Computed values

Within r2SCAN+rVV10, orthorhombic As1 In1 Se3 [Pnma] is found to have an atomic volume of 26.8 A^3/atom.
Within DFT-HSE06, monoclinic Be2 La2 O7 Si1 [P21] is found to have an atomic volume of 11.9 A^3/atom.
Within r2SCAN+U, orthorhombic rhodium vanadium oxide (RhVO4) [P21212] (ISPIN = 1) is found to have an atomic volume of 9.9 A^3/atom.
Within r2SCAN+D4, rhombohedral Zr [R-3m] is found to have an atomic volume of 23.4 A^3/atom. Measurements on Zr (Im-3m) find a volume of 23.72 Å³/atom (diffraction).